Simulation summary

| Formula | Symmetry | Case | observed | Theory | Remark | Result |
|---|---|---|---|---|---|---|
| ordered ZnSe0.8Te0.2 | Imm2 | - | - | DFT-r2SCAN | - | static permittivity 9.8 |
| V3Ru | Pm-3n | - | - | rMS-RPBEl | - | volume 13.4 Å³/atom |
| MoCoP | P-62m | - | - | DFT-r2SCAN | - | density 8.600 g/cm³; mean distance to the nearest neighbour 2.255 Å; lattice constant a 5.758 Å; lattice constant c 3.750 Å; mean distance from the Mo site to its 15 nearest neighbours 2.746 Å |
| L12 TaCo3 | Pm-3m | (001) plane strained biaxially by +0.75% | unstrained TaCo3 (Pm-3m): volume 12.36 Å³/atom (diffraction) | DFT-HSE06 | - | volume 11.6 Å³/atom |
| Al2Si | P-3m1 | - | - | HSE06+D3(BJ) | without LO-TO splitting | top optical phonon 345 cm-1 |
| Cu2CdPbS2Se2 | Fmm2 | - | - | DFT-HSE06 | - | energy of formation -0.40 eV/atom |
| ordered NiSn1.25Ge0.75 | P-43m | +2.4% uniaxial strain parallel to [001] | - | DFT-HSE06 | doubtful | density of states within about 0.4 eV of the Fermi level 0.285 states/eV per atom |
| ordered Sn0.5Si0.125Ge0.375 | Pmm2 | under +4.5% shear between [001] and [100] | - | DFT-r2SCAN | - | density of states within about 0.2 eV of the Fermi level 0.077 states/eV per atom; energy relative to the unstrained cell 6.915 meV/atom; shear stress 1.744 GPa |
| LiZnN (lithium zinc nitride) | F-43m | - | - | DFT-PBEsol | without LO-TO splitting | top optical phonon 483 cm-1 |
| CuNbO3 | C2/m | (100) plane strained biaxially by -3% | unstrained CuNbO3 (monoclinic, C2/m): band gap 2.0 eV | DD-RSH-CAM | - | calculated band gap 3.07 eV |
| chalcopyrite Ga0.5Al0.5P | - | - | - | BLYP | - | highest zone-centre vibration of the computed cell 414.4 cm⁻¹ |
| Mo3SnS7Te | P3m1 | +1% uniaxial strain along [1-100], other dimensions held | - | HISS+SOC | - | calculated band gap 0.00 eV |
| Hf3Zn2In | P4/mmm | +1% uniaxial strain parallel to [001] | - | DFT-r2SCAN | - | mean transverse strain -0.366 % |
| LaCoNiP2 | I-4m2 | - | - | DFT-HSE06 | - | transverse speed of sound in a polycrystal 3.200 km/s; elastic Debye temperature 418.8 K |
| TiNb2Si2 | P4/mbm | - | - | DFT-r2SCAN | - | energy of formation -0.82 eV/atom |
| SrAg2SeTe | P3m1 | - | - | DFT-PBEsol | - | calculated smallest direct gap 0.269 eV |
| KNa2Au3P2 | R-3m | - | - | DSH | - | calculated band gap 1.23 eV |
| La2NiCu | Amm2 | - | - | DFT-HSE06 | - | volume 24.6 Å³/atom |
| B20 CoGe | P213 | - | - | DFT-PBEsol | - | volume 11.9 Å³/atom |
| Ta2IrCo5 | Amm2 | - | - | PET-OMat-S (machine-learned potential) | - | shear modulus (Hill average) 110.0 GPa; Young's modulus (Hill average) 286.3 GPa; Poisson's ratio (Hill average) 0.301; longitudinal speed of sound in a polycrystal 5.260 km/s; transverse speed of sound in a polycrystal 2.807 km/s; elastic Debye temperature 401.0 K |
| La2MnCoSi6 | Amm2 | - | - | DFT-r2SCAN | - | energy of formation -0.50 eV/atom |
| BS (boron monosulfide) | Fm-3m | - | - | DFT-HSE06 | doubtful: it includes the strain energy of another functional's geometry | energy relative to the R3m structure 1360 meV/atom |
| GaAl5Sb5As | Cm | - | - | DFT-r2SCAN | - | mean electron mass 0.23 m_e |
| ordered Cs0.5K0.5NbO3 | R3m | - | - | DFT-r2SCAN | - | density 5.333 g/cm³; mean distance to the nearest neighbour 2.063 Å; lattice constant a 5.833 Å; lattice constant c 14.38 Å; mean distance from the Cs site to its 3 nearest neighbours 2.862 Å |
| SrCaNBr | P-3m1 | - | - | DFT (LDA) | - | energy of formation -1.92 eV/atom |
| Rb3TeF | Pm-3m | - | - | DFT-r2SCAN | - | static permittivity 8.7 |
| ScNi2P2 | I4/mmm | - | - | PBEsol+DMFT | - | calculated band gap 0.00 eV |
| Hf2MnAu | P4/mmm | - | - | DFT-PBEsol | - | bulk modulus 166 GPa |
| Sn4PbGeSi2 | Cm | (001) plane strained biaxially by +3% | - | DFT-r2SCAN | - | longest distance from Si to its first shell of neighbours 2.739 Å; strain normal to the (001) plane -2.410 % |
| SrPb5Te6 | C2/m | - | - | optPBE-vdW | - | energy of formation -0.66 eV/atom |
| TiPt2S2Se4 | P3m1 | (0001) plane strained biaxially by -1% | - | GFN1-xTB (tight binding) | doubtful: it relaxed to a cell whose proportions differ from the given one's by over 8%; without LO-TO splitting | top optical phonon 274 cm-1 |
| SrGa2O4 (strontium gallate) | Fd-3m | - | SrGa2O4 (phase not stated): optical gap 4.7 eV (optical absorption) | HISS | - | calculated band gap 4.74 eV |